AgBr<sub>5</sub>Ca<sub>2</sub> (space group C2/c) was studied in r2SCAN (remark: doubtful), where its hole effective mass (harmonic mean over directions) equals 0.960 m_e.

SnSi7 (space group R3m) was studied in PET-MAD-S 1.6 (machine-learned potential), where its mean phonon thermal conductivity κ<sub>ph</sub> at a temperature of 300 K equals 46.55 W/mK, its κ<sub>ph</sub>(300 K) perpendicular to the c axis equals 61.52 W/mK, its c-axis κ<sub>lat</sub> at 300 K equals 16.61 W/mK and its direction-averaged lattice contribution to the thermal conductivity at 300 K with every element isotopically pure equals 50.89 W/mK.

Within r2SCAN, Al<sub>4</sub>CuGaO<sub>8</sub> (space group R3m) is found to have a ΔH<sub>f</sub> of -2.7 eV per atom.

Pb3SnO6 (space group R-3) (at 3 GPa) was studied in HSE06, where its theoretical minimum direct band gap equals 2.816 eV.

Mg<sub>6</sub>O<sub>3</sub>SSe<sub>2</sub> (space group P1) (P = 3 GPa) was studied in PBEsol, where its lowest Γ-point phonon frequency excluding acoustic modes (imaginary reported as negative) equals 55.97 cm^-1, its orientationally averaged electronic relative permittivity ε<sub>r</sub>,∞ equals 4.796 and its zero-frequency electronic refractive index (directional average) equals 2.190.

Within LDA, Co<sub>5</sub>GaMoRh (space group Pmmm) (remark: doubtful: it includes the strain energy of another functional's geometry) is found to have a MoRh<sub>6</sub>Ga–MoCo<sub>6</sub>Ga mixing energy (P4/mmm endmembers as reference) of 54.93 meV/atom.

Within HSE06, Ca2SrBr6 (space group P-62m) is found to have a theoretical minimum direct band gap of 5.029 eV.

Ga<sub>2</sub>Te<sub>3</sub> (space group I4<sub>1</sub>md) was studied in r2SCAN, where its lowest Γ-point phonon frequency excluding acoustic modes (imaginary reported as negative) equals 33.58 cm^-1, its orientationally averaged electronic relative permittivity ε<sub>r</sub>,∞ equals 7.013 and its zero-frequency electronic refractive index (directional average) equals 2.648.

Within PBEsol, InScCu4 (space group F-43m) (remark: without LO-TO splitting) is found to have a highest Γ-point phonon frequency of 315 cm^-1.

Rh2Au3 (space group I4/mmm) was studied in PBEsol, where its DOS within ~0.2 eV of E<sub>F</sub> equals 1.271 states/eV per atom, its DOS spin polarization near E<sub>F</sub> equals -16.21 %, its shear modulus (VRH average) equals 53.08 GPa, its Hill-averaged Young's modulus equals 146.8 GPa, its elastic stiffness constant C<sub>11</sub> equals 284.3 GPa and its elastic stiffness constant C<sub>12</sub> equals 160.3 GPa.

CoMo<sub>3</sub>Rh<sub>2</sub> (space group P-6m2) was studied in PBEsol+SOC, where its total magnetic moment per atom equals 0.1 μ_B/atom.

CGe<sub>3</sub>Si<sub>2</sub> (space group Imm2) was studied in PET-OMAD-S (machine-learned potential), where its lowest Γ-point phonon frequency excluding acoustic modes (imaginary reported as negative) equals 98.23 cm^-1.

Within r2SCAN, 4H-CSi (biaxial ε<sub>∥</sub> = -0.5%, (10-10) plane) is found to have a V/N of 10 Å3/atom. As measured, unstrained CSi (R3m) has a volume of 10.33 Å³/atom (diffraction).

HfMn2S6 (space group P-3m1) was studied in r2SCAN+rVV10, where its total magnetic moment per atom equals 0.7 μ_B/atom.

Within MACE-MPA-0 (machine-learned potential), AsNbP<sub>2</sub>Ta<sub>2</sub> (space group Amm2) is found to have a shear modulus (VRH average) of 111.4 GPa, a Hill-averaged Young's modulus of 282.2 GPa, a ν<sub>VRH</sub> of 0.266, a longitudinal sound speed in the polycrystalline material of 5.865 km/s, a transverse acoustic velocity v<sub>T</sub> in polycrystalline form of 3.310 km/s and an elastic-constant Debye temperature T<sub>D</sub> of 434.1 K.

CInTi<sub>2</sub> (space group R3m) was studied in HSE06, where its lowest Γ-point phonon frequency excluding acoustic modes (imaginary reported as negative) equals 94.87 cm^-1.

Within PBEsol, KNa<sub>2</sub>OPS<sub>3</sub> (space group Cm) (biaxial ε<sub>∥</sub> = +1.5%, (001) plane) is found to have a total (electronic + ionic) dielectric constant of 8.

Within HSE06, BeBrCl<sub>3</sub>Cu<sub>2</sub> (space group Cm) (biaxial ε<sub>∥</sub> = -1.6%, (010) plane) is found to have a lowest Γ-point phonon frequency excluding acoustic modes (imaginary reported as negative) of 51.51 cm^-1.

In3AlAsSb3 (space group R3m) was studied in HISS, where its V/N equals 31 Å3/atom.

Within r2SCAN, B<sub>2</sub>FeRhSr (space group I-4m2) (remark: doubtful: a missing or small moment may come from starting with too little spin, or none) is found to have a lowest Γ-point phonon frequency excluding acoustic modes (imaginary reported as negative) of 99.70 cm^-1.

Within r2SCAN, As<sub>4</sub>CdMgSi<sub>2</sub> (space group I-4) is found to have a hole effective mass (harmonic mean over directions) of 0.248 m_e, a shear modulus (VRH average) of 33.74 GPa, a Hill-averaged Young's modulus of 86.80 GPa, a maximum phonon frequency at Γ (simulation cell) of 390.4 cm^-1, a MgSiAs<sub>2</sub>–CdSiAs<sub>2</sub> mixing energy (I-42d endmembers as reference) of -1.767 meV/atom and a ν<sub>VRH</sub> of 0.286.

CaLaZr2O6 (space group R32) (on the lattice of CaLaTi2O6) was studied in r2SCAN, where its mean distance to the closest neighbouring atom equals 2.058 angstrom and its mean bond length between the Zr site and its 6 nearest neighbours equals 2.015 angstrom.

kesterite-type Cu<sub>2</sub>NiS<sub>4</sub>Sn was studied in r2SCAN, where its total magnetic moment per atom equals 0.2 μ_B/atom.

B<sub>8</sub>CdMg<sub>3</sub> (space group P6/mmm) was studied in PBEsol, where its elastic stiffness constant C<sub>33</sub> equals 274.2 GPa, its elastic stiffness constant C<sub>44</sub> equals 50.83 GPa, its maximum phonon frequency at Γ (simulation cell) equals 752.6 cm^-1, its MgB<sub>2</sub>–CdB<sub>2</sub> mixing energy (P6/mmm endmembers as reference) equals 3.398 meV/atom, its ν<sub>VRH</sub> equals 0.229 and its longitudinal sound speed in the polycrystalline material equals 8.710 km/s.